Computed values

In experiments on MgSiAs2 (I-42d), the optical gap is 1.83 eV (at an unstated temperature).
Q: What does LMBJ give for chalcopyrite magnesium silicon arsenide?
A: The calculated widest gap in the density of states around EF is 1.869 eV and the calculated energy gap between occupied and unoccupied states is 1.869 eV.

Task: estimate the DD-RSH-CAM result for the neutral Se_Ge defect in triclinic Cs2GeSe4 (#2) (28-atom cell).
Answer: calculated widest gap in the density of states around EF 2.368 eV and calculated energy gap between occupied and unoccupied states 2.368 eV